Computed values

| crystal | symmetry | system | method | remark | result | measured |
|---|---|---|---|---|---|---|
| HfZrO$_4$ | No. 7 | -1% uniaxial strain parallel to [100] | PBE0@PBE | - | computed direct gap E$_g$,dir 6.506 eV | - |
| GaAlNP | No. 26 | - | DFT-PBEsol | without LO-TO splitting | highest phonon wavenumber at q = 0 (without LO–TO splitting) 695 cm^-1 | - |
| In$_2$TeSe | No. 187 | (0001)-plane biaxial strain: +1.5% | rev-vdW-DF2 | - | cell volume per atom 33.8 Å³ per atom | - |
| ZrSiC$_2$ | No. 186 | - | DFT-PBEsol | - | a-axis lattice constant 3.354 angstrom; cell length c 10.82 angstrom; crystal density 4.515 g/cc; mean NN distance 1.950 angstrom | - |
| Ba$_2$HfPbO$_6$ | No. 123 | - | SevenNet-0 (machine-learned potential) | - | K$_0$ 124 GPa | - |
| Sn2V4C3Ge3 | P3m1 | on the lattice of Sn2Si4C3Ge3 | rev-vdW-DF2 | - | mean NN distance 2.216 angstrom; mean distance between the V site and its first-shell neighbors 2.271 angstrom | - |
| ZrSnO$_4$ | No. 65 | - | DFT-PBE | - | cell volume per atom 12.9 Å³ per atom | - |
| LaPt$_2$GeSi | No. 25 | (100)-plane biaxial strain: +1.5% | DFT-PBE | - | density of electronic states g(E) within roughly 0.2 eV on either side of the Fermi level 0.548 states/eV per atom; E$_{strained}$ − E$_{unstrained}$ 5.910 meV/atom; average in-plane normal stress (+ tensile, − compressive) 2.993 GPa | - |
| Ga3AlP4 | Cm | - | DFT (LDA) | - | computed direct gap E$_g$,dir 1.384 eV | - |
| In4GaAlAs6 | Cm | - | PET-MAD-S 1.6 (machine-learned potential) | - | heat of formation -0.41 eV per atom | - |
| baddeleyite-type NbNO | P21/c | +3% uniaxial strain along [001] | DFT-PBE | - | cell volume per atom 11.0 Å³ per atom | unstrained NbNO (P21/c): volume = 10.65 Å³/atom (diffraction) |
| Sn$_2$SSe$_3$ | No. 12 | - | PBE+D3(BJ) | doubtful | hole eff. mass (directional harmonic avg.) 0.781 m_0 | - |
| AlP | No. 194 | - | DFT (r2SCAN) | - | cell volume per atom 19.6 Å³ per atom | - |
| CdSnPAs | R3m | - | DFT-PBEsol | doubtful | density of electronic states g(E) within roughly 0.2 eV on either side of the Fermi level 0.092 states/eV per atom | - |
| Cu6SbAsSe8 | Amm2 | - | DFT (r2SCAN) | - | cell volume per atom 22.0 Å³ per atom | - |
| Cu$_3$Al$_5$ | No. 6 | (001)-plane biaxial strain: -3.6% | revPBE+D3(BJ) | - | density of electronic states g(E) within roughly 0.2 eV on either side of the Fermi level 0.272 states/eV per atom | - |
| Ga$_2$Al$_2$SbAs$_3$ | No. 42 | +1.8% [001]/[010] shear strain | DFT-PBEsol | - | mean NN distance 2.482 angstrom; minimum distance from Al to its nearest neighbors 2.458 angstrom; distance from Al to its farthest first-shell neighbor 2.624 angstrom | - |
| HfGeO$_4$ | No. 109 | with the lattice vectors of HfSnO$_4$ | DFT-PBE | - | lowest Γ-point phonon frequency excluding acoustic modes (imaginary reported as negative) -167.9 cm^-1 | - |
| Hf$_3$NbO$_8$ | No. 221 | (001)-plane biaxial strain: -3% | DFT-PBEsol | doubtful: the average over energy may be far from the value at the Fermi level itself, and can even change the other way | density of electronic states g(E) within roughly 0.4 eV on either side of the Fermi level 0.308 states/eV per atom | - |
| GaAlN$_2$ | No. 156 | (0001)-plane biaxial strain: +2% | HSE06@PBE | - | computed direct gap E$_g$,dir 3.672 eV | - |
| CdZn2S2Te | Imm2 | - | DFT-PBE | doubtful | static dielectric constant 11.6 | - |
| Ca$_3$Ru$_2$S$_7$ | No. 12 | 1 GPa | DFT-PBEsol | - | cell volume per atom 19.5 Å³ per atom | - |
| LuFe$_6$Ge$_3$Si$_3$ | No. 187 | ferromagnetic | DFT-PBEsol | - | computed bandgap 0.00 eV | - |
| Rb$_2$PtH$_4$ | No. 139 | - | optB88-vdW | - | modulus of rigidity (Hill average) 7.87 GPa; E$_{VRH}$ 20.39 GPa; stiffness matrix element C11 23.43 GPa; stiffness matrix element C12 10.96 GPa; stiffness matrix element C13 12.34 GPa | - |